Computed values

| formula | symmetry | case | lab value | functional | result |
|---|---|---|---|---|---|
| ScAgCr2O8 | I-4m2 | at 2.5 GPa | - | r²SCAN | volume 12.1 A^3/atom |
| L12 TaRh3 | Pm-3m | +6.75% shear strain between [110] and [001] | - | TM | DOS near EF (about ±0.2 eV) 0.523 states/eV per atom; mean carrier speed at the Fermi energy 5.228 10⁵ m/s; strain energy Es 43.82 meV/atom; shear stress σs 14.38 GPa |
| inverse perovskite Ca3SnO | - | - | volume = 22.59 Å³/atom (diffraction) | r2SCAN+SOC | volume 22.5 A^3/atom |
| CdHgZn2S4 | Cm | -0.75% uniaxial strain along [010] | - | Stillinger-Weber (force field) | volume 22.2 A^3/atom |